First-principles data

triclinic Sr$_{2}$BiSbO$_{2}$S$_{3}$ (P$\bar{1}$), ordering with P$\bar{1}$ symmetry, 80% of pairs unlike by MACE-MPA-0 (machine-learned potential) => K$_{0}$ 40 GPa
monoclinic C$_{6}$H$_{2}$Cl$_{2}$O$_{4}$ (P2$_{1}$/c), +2% (001) biaxial strain, out-of-plane dimension fixed by r2SCAN+D3(BJ) => calculated minimum direct band gap 1.250 eV
orthorhombic V$_{3}$MoC$_{4}$ (Imma) by N12 (remark: doubtful: it includes the strain energy of another functional's geometry) => formation energy per atom -0.32 eV atom⁻¹
rhombohedral B$_{7}$N$_{5}$P$_{2}$ (R3m), -0.75% (11$\bar{2}$0) biaxial strain by BEEF-vdW => density of states within about 0.4 eV of the Fermi energy 0.048 states/eV per atom
orthorhombic TiVO$_{4}$ (Pmc2$_{1}$) by r2SCAN => magnetic moment per atom 0.17 Bohr magnetons per atom
Mg4SnSiO8 (P3m1) by SevenNet-l3i5+D3(BJ) (machine-learned potential) => formation energy per atom -2.49 eV atom⁻¹
monoclinic IrCo$_{4}$ (C2/m) by r2SCAN => density of states within about 0.2 eV of the Fermi energy 0.936 states/eV per atom, spin polarization ratio near the Fermi energy -58.47 %, highest spin moment of any atom 1.906 Bohr magnetons
orthorhombic Ag$_{12}$Sn$_{3}$Sb (Fmm2) by PBEsol => density of states within about 0.4 eV of the Fermi energy 0.252 states/eV per atom
RbTaCl6 (Cmme), at 2.5 GPa by r2SCAN+D3(BJ) => reciprocal of the direction-averaged inverse hole effective mass 2.455 m_e
rhombohedral Zn$_{4}$Mg$_{3}$Se$_{3}$Te$_{4}$ (R3m) by PET-MAD-S 1.6 (machine-learned potential) => K$_{0}$ 44 GPa
TiNi6Ge (P4/mmm) by WC => volume 11.2 Å³ per atom
tetragonal Cs$_{2}$FeF$_{5}$ (P4/mmm) by MS1 => magnetic moment per atom 0.00 Bohr magnetons per atom
orthorhombic silver dicyanamide (AgC$_{2}$N$_{3}$) (Pnma) by PET-OMat-S (machine-learned potential) (remark: doubtful: it relaxed to a cell whose proportions differ from the given one's by over 8%) => volume 19.7 Å³ per atom [measured: volume = 14.53 Å³/atom (diffraction)]
rhombohedral Cd$_{2}$SSe (R$\bar{3}$m), sheared by +3% between the [1$\bar{1}$00] and [11$\bar{2}$0] axes by HSE12s => calculated E$_{gap}$ 0.62 eV
orthorhombic sodium bismuth sulfide (NaBiS$_{2}$) (Fddd) by PBEsol => volume 22.9 Å³ per atom
tetragonal YSc$_{2}$Pd$_{3}$ (P4/mmm), +0.8% (001) biaxial strain by PBEsol (remark: doubtful) => ΔE vs. the undeformed cell 1.365 meV per atom